binary-encounter-Bethe (BEB) theory on G0W0 levels//ωB97X-D3(BJ) predicts that gaseous SiF4(NHMe2) (name: (dimethylamine)tetrafluorosilicon) (remark: not checked against measurements) has a total electron impact ionisation cross-section at 15 eV of 0.263 Å², a total electron impact ionisation cross-section at 20 eV of 2.56 Å², a total electron impact ionisation cross-section at 30 eV of 7.29 Å², a total electron impact ionisation cross-section at 50 eV of 12.2 Å², a total electron impact ionisation cross-section at 70 eV of 14.0 Å² and a total electron impact ionisation cross-section at 100 eV of 14.6 Å².
transition-state theory on ωB97M-V//r²SCAN+rVV10 gives the reaction O-Mn(iPr-amd)* + NH3 → O-Mn(NH2)* + HiPr-amd (co-reactant's ligand exchange; following O-H* + Mn(iPr-amd)2 → O-Mn(iPr-amd)* + HiPr-amd; the grafted Mn is bonded to one O and one OH of the surface; iPr-amd = N,N'-diisopropylacetamidinato) on low-cristobalite SiO$_2$(101) with 4.9 single silanol groups per square nanometre (1.63 nm² cell) (remark: r2SCAN+rVV10 missed its lab check on barriers; a barrierless path may exist) a log10 of the rate constant in s⁻¹ from the adsorbed state at 400 °C of 5.6.
r²SCAN+rVV10 gives the etch step *HfF4 + HCl(g) → *HfF4-Cl + H (on 1 O), where Cl is shared with Hf (HCl splitting its H-Cl bond) on amorphous HfO$_2$ with 6.7×10¹⁴ F atoms/cm² (at a site where one Hf atom starts bonded to O at 1.96, O at 2.03, O at 2.03, F at 2.16, F at 2.18, F at 2.25, F at 2.43 Å, 1.19 nm² cell) (remark: one patch of a glass that a learned potential made; one site of one small amorphous model; the saddle covers only a later part of the step; the saddle may be that of another motion; the surface is metastable, as it has a lower form) a ΔE$_{ZPE}$ for the forward barrier, taken from the beginning of the path of -0.01 eV and a change in zero-point energy from the separated reactants to the transition state of 0.15 eV.
rev-vdW-DF2 predicts that a bilayer of α-In2Se3-type Ga2Te3 (fourfold side up) on α-In2Se3-type Ga2Te3 (fourfold side down) in AbBcA AbCcA stacking (sites lettered from the bottom, anions in capitals) (remark: not checked against measurements; rough, as the gap is nearly or fully closed; a layer's own planes slip at some shifts, so it may keep its form only by symmetry; a layer's own planes begin to slip between the stable stackings; sensitive to the choice of valence shells) has an energy relative to AbBcA BcAaB stacking of 141.12 meV per unit cell.
ωB97M-V/SMD//B3LYP-D4 predicts that H$_3$PO$_4$ attack on a SiF$_3$-OSi(OH)$_3$ cluster representing SiO$_2$ with Si–O bond rupture in aqueous medium (2 further explicit waters, etchant at 1 mol/L, associative path) (remark: this method missed its lab check; a lower path may exist) has a gas-phase electronic contribution to ΔG‡ at 25 °C of -41.9 kJ/mol, an implicit solvation term in ΔG‡ (25 °C) of 24.0 kJ/mol, a ΔZPVE term in ΔG‡ (25 °C) of 0.8 kJ/mol, a thermal contribution to the activation enthalpy (excluding zero-point energy) at 25 °C of -5.9 kJ/mol and a -TΔS term in the Gibbs free energy barrier at 25 °C of 69.6 kJ/mol.
r²SCAN+rVV10 predicts that the reaction Ti-O + H2 → Ti-H + H-O of one molecule with one Ti-O bond in a-SrTiO$_3$ (at one 1.79 Å bond picked for a low transition state, with the attacked Ti bonded to 5 O, and the leaving O to 1 Ti and 3 Sr at angles of 108°, 119° and 131° to the bond, in the product) (remark: a learned potential made the glass; other bonds change too; reducing the cations instead may be far more favourable; the attacked bond doesn't fully break) has a Bader charge on Ti at the site of attack of 2.19 e, a Bader charge q(O) of the leaving atom of -1.37 e, a QTAIM charge of the molecule's attacking H atom of -0.58 e and a QTAIM charge of the transferred H atom of 0.61 e.
PBEsol on r²SCAN+rVV10 geometries gives a free-standing (110) film of 6 cation layers cut from rutile (P42/mnm) TiO2 (2×1 cell, bare, doped with 1 Mg for Ti and 1 O vacancy per 38 Å² cell, dopants in the second cation layer) (remark: not checked against measurements) a solution energy (taking up rock-salt MgO and giving off rutile TiO2) of 1.482 eV per Mg and a change in the vacuum level difference across the slab relative to the undoped slab (surface closer to the dopants minus surface farther away) of -0.65 eV.
r²SCAN+rVV10 gives the etch step (*Si)2(*SiCl)SiCl + Cl(g) → (*Si)(*SiCl)SiCl2 + *Si• (Cl• breaking the Si-Si back bond; biaxially strained by +2%) on Si(100)(2×1)-Cl, one Cl atop each dimer atom (1.23 nm² cell) (remark: the saddle may be that of another motion; without the halogen atom's spin-orbit coupling) a change in zero-point energy from the separated reactants to the transition state of 0.01 eV.
r²SCAN on HSE06 geometries predicts that a Ca$_{\mathrm{Zr}}$-V$_{\mathrm{O}}$ pair in m-ZrO$_2$ (charge +1, spin 1/2, on the O site with 3 Zr at a mean 2.09 Å, about C1 symmetry, nucleus: Zr with 7 O at 2.03 to 2.27 Å, 2.15 Å from the atom with the most spin) (remark: this charge is never the stable one) has an e²qQ/h (⁹¹Zr) of -14.1 MHz and an atomic spin population (Voronoi partitioning) of -0.014 electrons.
r²SCAN with semicore states gives a Zn atom (bonded to 4 O at 1.93 to 2.10 Å) in amorphous In-Zn oxide (In:Zn = 1:3) (defect-free, quenched sample 6) (remark: such values missed their lab check; a learned potential made the glass) a ⁶⁷Zn quadrupolar coupling constant C_Q of 22.1 MHz.
PBEsol gives a single Au adatom at a close-packed step of V(110) an adsorption energy difference between the foot of the step and the terrace (step minus terrace, negative if the step is favored) of -0.382 eV.
r²SCAN+rVV10 gives the reaction Y-O + NH3 → Y-NH2 + H-O of one molecule with one Y-O bond in amorphous Y2O3 (at one 2.12 Å bond picked for a low transition state, with the attacked Y bonded to 5 O, and the leaving O to 4 Y at angles of 96°, 98° and 160° to the bond, in the product) (remark: a learned potential made the glass; other bonds change too; the attacked bond doesn't fully break) a Bader charge on Y at the site of attack of 2.20 e, a Bader charge q(O) of the leaving atom of -1.40 e, a Bader charge of the molecule-derived N of -1.54 e and a QTAIM charge of the transferred H atom of 0.59 e.
DD-RSH-CAM gives W$_{\mathrm{i}}$ in cubic La$_2$O$_3$ (Ia$\bar{3}$) (remark: a lower state may be missing; a charge may not be stable; this method missed its lab check on levels) an emission linewidth at room temperature for hole capture by the +4 charge state of 0.75 eV.
rev-vdW-DF2 gives the reaction Al(acac)(CH3)2* → Al(CH3)2* + acac* on Al/Cu-terminated θ-CuAl2(101) (acac: acetylacetonate) (remark: this method missed its lab check; the barrier may be far too high, as the path may not begin at the reactant's lowest pose; DFT didn't follow the whole path) an activation energy from the adsorbed reactant of 0.75 eV and a transition-state energy referenced to the vapour-phase reactant of -0.42 eV.
rev-vdW-DF2 predicts that the splitting of the cyclic adsorbate CH(O)CHCHCHCHCH into adsorbed C$_6$H$_6$ and one oxygen adatom on the (100) face of iridium (remark: not checked against measurements) has a ΔE$_{rxn}$ (species adsorbed separately) of -1.15 eV.
DD-RSH-CAM gives F$_{\mathrm{i}}$ in ordered Ga$_{0.75}$Al$_{0.25}$P (P$\bar{4}$3m) (an ordered alloy) a closest fluorine–phosphorus distance, charge state +1 of 1.71 Å and a closest fluorine–aluminum distance, charge state -1 of 1.84 Å.
r²SCAN + Landauer transport gives Sc at the Σ13 (510)[001] symmetric tilt grain boundary in bcc Mo (substituting for Mo, 3.95 solute atoms per nm²) (remark: this method missed its lab check on pure metals' clean boundaries; may not be converged) a segregation-induced change in GB specific resistance of 0.326 fΩ m², an areal resistance of 0.914 fΩ m², a mean reflection coefficient for electrons of 53.0 % and a Landauer conductance per unit area of 0.5806 ×10¹⁵ S/m².
r²SCAN ΔSCF on HSE06 geometries gives an O atom (bonded to 2 Ga at 1.88 to 1.94 Å and 1 Zn at 1.93 Å; 2.9 Å from the defect's centre; 3.5 Å into the amorphous InGaZnO4 from the interface) at an O vacancy with added 2 Cl (charge 0; 1.9 Å into the amorphous InGaZnO4 from the interface) in a stack of a-SiO$_2$-coated a-InGaZnO$_4$ (model structure 2) (remark: atoms' shifts narrowly missed their lab check; one small model of the interface; includes a wider rearrangement of the stack) an O 1s binding energy shift relative to the average inside the defect-free amorphous InGaZnO$_4$ of 0.31 eV.
transition-state theory on ωB97M-V//r²SCAN+rVV10 predicts that the reaction Si-H* + AlCl3 → Si-AlCl2* + HCl (ligand exchange on a hydrogen-ended surface) on H:Si$_{0.5}$Ge$_{0.5}$(100)-2×1 (two H per dimer, one on each atom) (1.22 nm² cell) (remark: not checked against measurements; one random arrangement of the alloy; the products lie above the transition state) has a log10 of the rate constant in s⁻¹ from the adsorbed state at 300 °C of -1.5 and a log10 of the rate constant in s⁻¹ from the adsorbed state at 400 °C of 0.7.
LDA on r²SCAN+rVV10 geometries predicts that a free-standing (111) slab of polar orthorhombic (Pca21) ZrO$_2$ with 6 cation layers (polar axis c, with 1 × (OH⁻ added on the positive face and H⁺ added on the negative face), doped with 1 Al for Zr and 1 interstitial H per 46 Å² cell, dopants in the middle layers) (remark: not checked against measurements) has a solution energy E$_{sol}$ of Al from corundum and H$_2$O, with release of monoclinic ZrO$_2$ of 0.817 eV per Al.
ωB97M-V/SMD//B3LYP-D4 gives the first transition state in the aqueous cleavage of the Si-C bond of Si(OH)F2-CH3 (a cluster model of a low-k organosilicate) by H3PO4 (3 further explicit waters, etchant at 1 mol/L, associative path; at this point: Si-O forms) a Wiberg bond order between the central Si and the leaving C of 0.83, an IAO atomic charge at the Si centre of 1.91 e, a net atomic charge of the leaving C from IAO population analysis of -0.93 e and a Wiberg bond index (WBI) for the incipient Si–O bond of 0.21.
ωB97M-V//ωB97X-D3(BJ) predicts that the gas-phase dissociation MoO2(NH2)(iPr-amd)⁺ → MoO2(iPr-amd)⁺ + NH2 (iPr-amd: N,N'-diisopropylacetamidinato) (remark: not checked against measurements) has a dissociation energy at 0 K of 2.19 eV.
ωB97M-V without VV10//ωB97X-D3(BJ) predicts that gaseous LaCl3(py) (name: trichloro(pyridine)lanthanum) (remark: not checked against measurements) has an average static electronic dipole polarizability of 22.4 Å³.
harmonic transition-state theory on optB88-vdW//rev-vdW-DF2 predicts that the reaction Ni(iPr-amd)2* → Ni(iPr-amd)* + iPr-amd* on Ni/Si-terminated NiSi(111) precovered with 3.9 CH3 per nm² (1.54 nm² cell, iPr-amd: N,N'-diisopropylacetamidinate) (remark: the same calculation in rev-vdW-DF2 missed its lab check on clean surfaces' barriers; the surface itself rearranges; the layer rearranges into a higher form than its reference, and a lower one may exist; a lower path may have been missed; any barrier to entering the layer is left out; may be too fast, as any rise to the separated fragments isn't counted) has a log10(s$_r$) at 300 °C, with s$_r$ the reactive sticking coefficient without blocking by the layer of -1.6.
r²SCAN with HSE06 band edges gives Ce on Zn's site in Zn4SeS3 (P-43m) (an ordered alloy, with the pure elements as reservoirs) (remark: not checked against measurements) a formation energy with the Fermi level at midgap of -1.51 eV and a lowest-formation-energy charge state at midgap of 1 e.
PBEsol gives randomly placed Ti atoms on Ta sites in Ta (Im-3m) (12.0 per 100 lattice sites) a density ρ of 15.7 g/cc and a volumetric strain with respect to the ideal crystal with an equal number of sites (error bar of at least 0.5 percentage points) of -0.8 %.
HSE06 gives S$_{\mathrm{Zn}}$ in zinc blende ZnS (F$\bar{4}$3m) (in its lowest form at each charge) (remark: not checked against measurements) a change in defect formation energy at -1.5% volumetric strain under hydrostatic deformation, charge state -1, Fermi level at the VBM of 78 meV, a change in defect formation energy at +1.5% volumetric strain under hydrostatic deformation, charge state -1, Fermi level at the VBM of -83 meV, a ΔE$_f$ at -2% biaxial strain in the (001) plane, lowest-energy defect orientation, q = -1, E$_F$ = E$_{VBM}$ of -8 meV, a ΔE$_f$ at +2% biaxial strain in the (001) plane, lowest-energy defect orientation, q = -1, E$_F$ = E$_{VBM}$ of -226 meV, an E$_{form}$(ε = -1%) − E$_{form}$(ε = 0), uniaxial σ ∥ [110], q = -1, E$_F$ = E$_V$, lowest-energy orientation of -38 meV and an E$_{form}$(ε = +1%) − E$_{form}$(ε = 0), uniaxial σ ∥ [110], q = -1, E$_F$ = E$_V$, lowest-energy orientation of -77 meV.
r²SCAN on HSE06 geometries gives a Mg$_{\mathrm{Si}}$-Mg$_{\mathrm{Si}}$ pair in 4H-SiC (4H polytype, charge +1, spin 5/2, on the hexagonal site of Si and the quasi-cubic site of Si, about Cs symmetry, nucleus: C with 4 Si at 1.88 to 1.89 Å, 5.58 Å from the atom with the most spin, mean of 2 alike) an atomic spin population (Voronoi partitioning) of 0.108 electrons.
HSE06 gives a regular C-C bond with added NH near the interface of SiO2 on the polar faces of 4H-SiC (model 4) (1.1 Å into the 4H-SiC from interface 1, the Si face, (0001), of 4H-SiC against SiO2) (remark: one site in one model; the defect moves or rebonds away from this site; its depth differs with its charge; this method missed its lab check) an isotropic hyperfine constant a$_{iso}$ for C$\bar{1}$3 on the atom carrying the most spin, charge state +1 of 87.6 MHz.
HSE06 gives N on O's site next to Y on Ge's site in alpha-quartz GeO2 (P3121) (charge +1, spin 1/2, about C1 symmetry, nucleus: O with 1 N at 1.33 Å and 1 Ge at 1.84 Å, 1.33 Å from the atom with the most spin) (remark: a lower, rearranged state exists) a ¹⁷O HFC principal value A$_{ii}$ (lowest in magnitude) of 16.7 MHz, an intermediate-magnitude principal value of the ¹⁷O hyperfine tensor of 20.5 MHz, a ¹⁷O principal hyperfine coupling constant (largest in magnitude) of -129 MHz and a core spin-polarisation contribution to A$_{iso}$(¹⁷O) of 40.3 MHz.
HSE06 ΔSCF on HSE06+D3(BJ) geometries predicts that a W atom (bonded to 5 Se at 2.47 to 2.54 Å; 3.0 Å from the defect's centre; 2.9 Å into the monolayer WSe2 from the other interface) at a Se vacancy with added 2 F (charge -2; 1.2 Å into the monolayer WSe2 from the interface) in a stack of single-layer WSe$_2$ with an amorphous HfO$_2$ overlayer (remark: atoms' shifts narrowly missed their lab check; one small model of the interface) has a W 4f BE shift vs. the same atom without the defect of -1.36 eV.
In experiments on IrSi (Pnma), a = 5.546 Å (powder, on the paper's own axes). RPBE gives the iridium silicide IrSi (Pnma) (MnP-type structure, axes b < a < c) a length of lattice vector a of 5.593 Å, a unit-cell edge length b of 3.288 Å and a lattice parameter c of 6.333 Å.